Computed values

Al2Ga3La (space group P-3m1) was studied in GGA-PBEsol (remark: without LO-TO splitting), where its highest zone-center phonon equals 257 cm-1. Within r²SCAN, AlRbSe2 (space group R-3m) (remark: without LO-TO splitting) is found to have a highest zone-center phonon of 354 cm-1. GaInTe2 (space group I4/mcm) (-0.5% [100] uniaxial strain) was studied in r²SCAN (remark: doubtful: differences from other cells or methods may come from unequal k-meshes, smearings or other settings; without LO-TO splitting), where its highest zone-center phonon equals 229 cm-1. SnZrSe3Te (space group P3m1) (at the lattice parameters of ZrTiSe3Te) was studied in rVV10 (remark: without LO-TO splitting), where its highest zone-center phonon equals 252 cm-1. AlGa3P2Sb2 (space group Cmm2) was studied in r²SCAN (remark: without LO-TO splitting), where its highest zone-center phonon equals 389 cm-1. Ni2BaSi2O7 (space group I4/mmm) was studied in r²SCAN (remark: not the ground state; without LO-TO splitting), where its highest zone-center phonon equals 812 cm-1. Within GFN1-xTB (tight binding), Ge3Si2 (space group R-3m) ((0001) biaxial strain, ε = +4.5%) (remark: without LO-TO splitting) is found to have a highest zone-center phonon of 328 cm-1. CrCu2S4 (space group I-42m) (under 2 GPa pressure) was studied in r²SCAN+rVV10 (remark: without LO-TO splitting), where its highest zone-center phonon equals 483 cm-1. Within GGA-PBEsol, AgCoTe4 (space group P2/m) (remark: without LO-TO splitting) is found to have a highest zone-center phonon of 244 cm-1. When Ge0.875Sn0.125 (alloy, diamond cubic, biaxially strained, Fd-3m) is measured, the highest zone-centre phonon is 291.1 cm⁻¹ (film, 300 K, Raman spectroscopy). Within HSE06, SnGe7 (space group P-4m2) (remark: without LO-TO splitting) is found to have a highest zone-center phonon of 289 cm-1. Within MACE-MPA-0 (machine-learned potential), Au4Pd6LaBa (space group Immm) (remark: without LO-TO splitting) is found to have a highest zone-center phonon of 194 cm-1. Within HSE06, L12 Pt3Ti (space group Pm-3m) (under 4 GPa pressure) (remark: without LO-TO splitting) is found to have a highest zone-center phonon of 180 cm-1. Ba2ZnNAs (space group P21/m) was studied in r²SCAN (remark: without LO-TO splitting), where its highest zone-center phonon equals 548 cm-1. Within PET-OMAD-S+D3(BJ) (machine-learned potential), Ga5InBAs7 (space group R3m) (uniaxial [0001] strain of +3%, laterally clamped) (remark: without LO-TO splitting) is found to have a highest zone-center phonon of 605 cm-1. Within MEAM (force field), Pt3Al (space group Pm-3m) (remark: without LO-TO splitting) is found to have a highest zone-center phonon of 358 cm-1. As measured, Si (P63/mmc) has a highest zone-centre phonon of 516 cm⁻¹ (4-layer polytype, powder, Raman at room temperature). Within r²SCAN, hexagonal diamond Si (space group P6_3/mmc) (remark: without LO-TO splitting) is found to have a highest zone-center phonon of 514 cm-1. Within r²SCAN, Gd2Ni2Si5Ge (space group Amm2) (remark: without LO-TO splitting) is found to have a highest zone-center phonon of 411 cm-1. When AlMgScO4 (alloy, R-3m) is measured, the highest zone-centre phonon is 840 cm⁻¹ (polarised Raman scattering). AlMgScO4 (space group R3m) was studied in r²SCAN (remark: without LO-TO splitting), where its highest zone-center phonon equals 735 cm-1. Zn2Cd4Se2Te3S (space group P1) ((100) biaxial strain, ε = +1%) was studied in r²SCAN (remark: without LO-TO splitting), where its highest zone-center phonon equals 272 cm-1. Within r²SCAN, Ni2TaSi3 (space group P-4m2) (remark: without LO-TO splitting) is found to have a highest zone-center phonon of 375 cm-1. Within rVV10, LaSc2F3At6 (space group Cm) (on the lattice of LaY2F3At6) (remark: doubtful: a control may not isolate what it is meant to, or may not be quite as described; without LO-TO splitting) is found to have a highest zone-center phonon of 264 cm-1. Within MACE-MPA-0 (machine-learned potential), ZrGa2 (space group P6/mmm) (+1.5% shear strain between [0001] and [11-20]) (remark: without LO-TO splitting) is found to have a highest zone-center phonon of 292 cm-1. Zn4Pd3Ir (space group P4/mmm) was studied in MACE-MPA-0 (machine-learned potential) (remark: without LO-TO splitting), where its highest zone-center phonon equals 189 cm-1. In the lab, Si0.5Ge0.5 (diamond-type random alloy, Fd-3m) shows a highest zone-centre phonon of 490 cm⁻¹ (film, 300 K, Raman scattering). Within r²SCAN, SiGe (space group Imm2) ((001) biaxial strain, ε = -2.4%) (remark: without LO-TO splitting) is found to have a highest zone-center phonon of 489 cm-1.